Computed values

Task: estimate the PBEsol result for a 2D form of Mn₂P₂S₃Te₃ (+1% equibiaxial in-plane strain).
Answer: magnetic moment per atom 0.86 Bohr magnetons per atom

Task: estimate the LDA result for Ga₅Al₃S₈ (P3m1).
Answer: harmonic mean of the directional hole effective masses 0.493 m_e

Q: What does SevenNet-l3i5 (machine-learned potential) give for InGaSeTe (P6̄m2) (remark: doubtful: it includes the strain energy of another functional's geometry)?
A: The enthalpy of formation is -0.38 eV atom⁻¹.

Task: estimate the LDA result for CsPbSnF₅ (Fmmm) (remark: without LO-TO splitting).
Answer: top zone-centre optical mode 379 cm^-1

Q: What does PBEsol give for orthorhombic TaNi₃?
A: The electronic density of states near the Fermi level (within about 0.2 eV) is 0.616 states/eV per atom.

Task: estimate the LAK result for PbAl₂HfO₆ (P4/mmm).
Answer: computed direct band gap 3.563 eV

Task: estimate the PBE+D3(BJ) result for Sb2SSeI2 (Pmn21) (-2.4% uniaxial strain along [010]).
Answer: a 4.091 angstrom, unit-cell parameter b 8.345 angstrom, c-axis length 10.35 angstrom, density 5.717 g/cm^3, mean nearest-neighbour (NN) spacing 2.767 angstrom and shortest S–neighbor distance in the first coordination shell 2.510 angstrom

Task: estimate the SevenNet-0 (machine-learned potential) result for BaSrIrO₄ (I4mm).
Answer: enthalpy of formation -1.93 eV atom⁻¹

Q: What does r²SCAN give for Ba2YCu4O8 (Cmmm)?
A: The electronic density of states near the Fermi level (within about 0.4 eV) is 0.222 states/eV per atom.

Task: estimate the PBE result for Mo₂SiN (P4/mmm).
Answer: enthalpy of formation 0.52 eV atom⁻¹

Q: What does SevenNet-l3i5 (machine-learned potential) give for Sr2RuSnO6 (C2/m) (+3% shear strain between [010] and [001])?
A: The energy relative to the unstrained structure is 1.353 meV atom⁻¹ and the shear component of the stress tensor is 1.117 GPa.

Task: estimate the PBE result for MgZnO2 (Pmn21) (+3% uniaxial strain along [010], other dimensions held).
Answer: energy relative to the unstrained structure 4.582 meV atom⁻¹ and uniaxial stress σ (positive in tension) 4.093 GPa

Q: What does r2SCAN0 give for rocksalt cadmium oxide (uniaxial [110] strain of +1.6%)?
A: The computed direct band gap is 2.877 eV.
In the lab, unstrained CdO (cubic, Fm-3m) shows a smallest direct gap of 2.27 eV.

Task: estimate the PBE result for InGa2PAs2 (P3m1).
Answer: a 4.108 angstrom, c-axis length 10.13 angstrom, density 4.882 g/cm^3 and mean nearest-neighbour (NN) spacing 2.474 angstrom

Task: estimate the r²SCAN result for Cs₂MoCdF₆ (Fm3̄m).
Answer: magnetic moment per atom 0.40 Bohr magnetons per atom

Q: What does SevenNet-l3i5 (machine-learned potential) give for Zr₃Si₅C₈ (P3m1) (+2% strain along the [0001] axis, no transverse cell relaxation)?
A: The energy relative to the unstrained structure is 4.071 meV atom⁻¹ and the uniaxial stress σ (positive in tension) is 5.027 GPa.

Task: estimate the PBE0@PBE result for AlB₇N₈ (Cmm2).
Answer: computed band gap 6.07 eV

Task: estimate the PET-OMAD-S (machine-learned potential) result for TaV₄Mo (F4̄3m).
Answer: volume 14.2 Å^3/atom

Task: estimate the PBE+D3(BJ) result for tungsten sulfoselenide (P6̄m2) ((0001) in-plane biaxial strain of +2.4%, no out-of-plane cell relaxation).
Answer: CBM effective mass 0.42 m_e

Task: estimate the PBE result for Zn₄ZrP₂As₂ (P4/mmm) ((001) biaxial strain, ε = +2%).
Answer: electronic density of states near the Fermi level (within about 0.2 eV) 0.157 states/eV per atom

Q: What does r²SCAN give for AgC₆ (P6/mmm)?
A: The electronic density of states near the Fermi level (within about 0.2 eV) is 0.119 states/eV per atom.

Q: What does PBEsol0 give for indium phosphide ((001) biaxial strain, ε = +3%)?
A: The computed direct band gap is 1.562 eV.
In experiments on unstrained InP (sphalerite, F-43m), the band gap is 1.35 eV (at Γ).

Task: estimate the r²SCAN result for α-sodium hydroxide ((001) biaxial strain, ε = +3%).
Answer: CBM effective mass 0.52 m_e

Q: What does RPBE give for WCr₇N₈ (P3m1) (fixed WMo₇N₈ cell) (remark: doubtful)?
A: The electronic density of states near the Fermi level (within about 0.4 eV) is 0.746 states/eV per atom.

Q: What does SevenNet-0 (machine-learned potential) give for CrFeZnAl (P4mm)?
A: The frequency of the lowest Γ-point optical mode (negative values denote imaginary frequencies) is 116.7 cm^-1.

Q: What does PW91 give for PbFeO₃ (Pm3̄m)?
A: The electronic density of states near the Fermi level (within about 0.2 eV) is 0.271 states/eV per atom, the spin polarisation of the electronic states near the Fermi level is -6.48 % and the largest on-site spin moment is 2.844 μB.
Experiment gives PbFeO3 (charge-ordered orthorhombic perovskite superstructure, Cmcm) an ordered moment of 3.8 μB (for Fe, 2 K, neutron powder diffraction).

Q: What does rev-vdW-DF2 give for Ge₂TiSbTe₅ (P3m1) (-3% strain along the [112̄0] axis, no transverse cell relaxation) (remark: doubtful)?
A: The electronic density of states near the Fermi level (within about 0.2 eV) is 0.394 states/eV per atom and the spin polarisation of the electronic states near the Fermi level is 64.23 %.

Q: What does LDA give for Ga₃AlSb₄ (R3m)?
A: The volume is 28.1 Å^3/atom.

Task: estimate the PBEsol result for spinel magnesium gallate (Fd3̄m) (pressure: 1.5 GPa).
Answer: volume 10.4 Å^3/atom

Task: estimate the WC result for HfWO₅ (Pmma).
Answer: enthalpy of formation -2.83 eV atom⁻¹

Task: estimate the r²SCAN result for Ba₂BiNbO₆ (Amm2).
Answer: harmonic mean of the directional hole effective masses 0.273 m_e

Task: estimate the HSE06@PBE result for HfZrSe4 (P-4m2) (at 1 GPa).
Answer: computed direct band gap 1.185 eV